First-principles data

HfSiC$_{2}$ [P3m1], (11-20) plane strained biaxially by -1.5% by DFT (r2SCAN) -> atomic volume 12.8 Å³/atom
NaVCr$_{3}$O$_{8}$ [Cm] by PBE+U -> atomic volume 11.2 Å³/atom
Na2CuP [Cmcm], +2.4% uniaxial strain along [100] by PET-MAD-S 1.6 (machine-learned potential) -> atomic volume 19.7 Å³/atom [experiment: unstrained Na2CuP (Cmcm): volume = 20.05 Å³/atom (diffraction)]
Pt$_{2}$IrIn [P4/mmm] by MACE-MPA-0 (machine-learned potential) -> atomic volume 16.3 Å³/atom
Zn4SSe2Te [Cm] by DFT (PBEsol) -> atomic volume 22.8 Å³/atom
GeBi3SbS7 [P3m1] by rVV10 -> atomic volume 25.5 Å³/atom
TaWAs$_{2}$ [Pmm2], (100) plane strained biaxially by -2.4% by DFT (PBEsol) -> atomic volume 16.0 Å³/atom
SnZn$_{4}$O$_{5}$ [R3m] by DFT (PBE) -> atomic volume 13.5 Å³/atom
Pd3AgCu2Sn2 [Pm] by WC -> atomic volume 15.7 Å³/atom
w-InN, (11-20) plane strained biaxially by -1.5% by PW91 -> atomic volume 15.8 Å³/atom [experiment: unstrained InN (P63mc): volume = 15.39 Å³/atom (diffraction)]
Na3Fe3NiO8 [R-3m] by CHGNet 0.3.0 (machine-learned potential) -> atomic volume 11.3 Å³/atom
NiSbTe$_{4}$ [P2/m], ε_[100] = +1.6%, uniaxial by PBE+D3(BJ) -> atomic volume 26.0 Å³/atom